## SSeW (space group Pm), -1.2% biaxial strain in the (001) plane
PBE+D3(BJ) results
remark: without LO-TO splitting
maximum zone-center phonon frequency (no LO-TO splitting): 424 1/cm
experiment: SSeW (Janus 2H-type monolayer, P3m1): highest zone-centre phonon = 420 cm⁻¹ (monolayer, 298 K, Raman)

## ordered Mg₀.₅Cd₀.₅Se (space group R3m)
HSE06@PBE results
theoretical E_g: 2.06 eV